crystal; symmetry; case; observed; functional; volume [Å³/atom]
rock salt BrNa; Fm-3m; under biaxial strain of +1% in the (111) plane; unstrained BrNa (Fm-3m): volume 26.64 Å³/atom (diffraction); PBEsol+D3(BJ); 24.7
C2NRuTi2; P-3m1; -; -; r²SCAN; 9.8
rock salt HfN; Fm-3m; -; volume 11.53 Å³/atom (diffraction); r²SCAN; 11.6
CSi; P3m1; external pressure of 2.5 GPa; CSi (24-layer polytype, R3m) at ambient pressure: volume 10.37 Å³/atom (diffraction); Tersoff (force field); 10.0
CGaNb2 MAX phase; -; -; -; PBE; 14.6
Pb2MoWO8; I-4; -; -; vdW-DF2; 16.5
PtRh; P4/mmm; -; -; PBE; 14.9
Cu3Sn; P63/mmc; -; Cu3Sn (Cmcm): volume 14.29 Å³/atom (293 K, diffraction); LDA; 13.4
B2 BePd; -; -; volume 11.13 Å³/atom (diffraction); r²SCAN; 11.1
CPTaV; P-6m2; -; -; r²SCAN; 15.4
zinc-blende GaAs; F-43m; -1.2% biaxial strain in the (001) plane; unstrained GaAs (F-43m): volume 22.59 Å³/atom (diffraction); PBEsol; 22.4
cubic AlAs; -; external pressure of 2 GPa; AlAs (F-43m) at ambient pressure: volume 22.67 Å³/atom (diffraction); PBE+D3; 22.5
AsB2Sb; R3m; uniaxial strain ε = -1.5% along [0001]; -; PBEsol; 15.6
CoCuMoNi; I-4m2; -; -; PET-OMat-S (machine-learned potential); 12.0
AlCuIrRu; P4mm; -; -; PBE; 13.4
vacancy-ordered double perovskite Cs2SnCl6; Fm-3m; -; volume 30.77 Å³/atom (diffraction); PET-OMAD-S (machine-learned potential); 30.8
beta-brass (CuZn); Pm-3m; under biaxial strain of +2% in the (111) plane; unstrained CuZn (Pm-3m): volume 12.77 Å³/atom (diffraction); PBEsol; 12.7
MgO2Zn; P4/mmm; -; -; SCAN; 9.5
wurtzite SeZn; P63mc; -; volume 22.39 Å³/atom (diffraction); LDA; 21.7
B2 MoW; -; -; -; PBEsol; 15.5
c-BP; -; under biaxial strain of +2.4% in the (001) plane; unstrained BP (F-43m): volume 11.77 Å³/atom (diffraction); PBEsol+D3(BJ); 11.7
GaInN2; P-4m2; -; -; LDA; 12.9
rock-salt LaS; Fm-3m; +2% biaxial strain in the (001) plane; unstrained LaS (Fm-3m): volume 25.08 Å³/atom (diffraction); PET-OMAD-S (machine-learned potential); 25.4
wurtzite MgTe; -; -; volume 32.42 Å³/atom (diffraction); PBE+D3; 33.8
anatase O2Ti; I41/amd; -; volume 11.35 Å³/atom (298 K, diffraction); GFN1-xTB (tight binding); 10.2
rutile-type O2Ru; -; under biaxial strain of +1% in the (001) plane; unstrained O2Ru (P42/mnm): volume 10.46 Å³/atom (diffraction); LDA; 10.2
B6MoV2; R-3m; -; -; PET-OMAD-S (machine-learned potential); 8.0
rock salt AsSn; -; -; -; optB88-vdW; 25.5
CsI; Fm-3m; -; CsI (Pm-3m): volume 47.62 Å³/atom (diffraction); LDA; 52.0
Ti; P6/mmm; -; Ti (P63/mmc): volume 17.66 Å³/atom (diffraction); EAM (force field); 18.1
B2 MgAu; Pm-3m; -; volume 17.48 Å³/atom (diffraction); LDA; 16.7
Al3As4Ga; P-43m; -; -; PET-MAD-S 1.6 (machine-learned potential); 22.9